Simulation summary

CdS (R3m) (pressurized to 3 GPa) was studied in PBEsol, where its atomic volume equals 23.6 Å3/atom. Experimentally, CdS (F-43m) at ambient pressure has a volume of 24.81 Å³/atom (diffraction).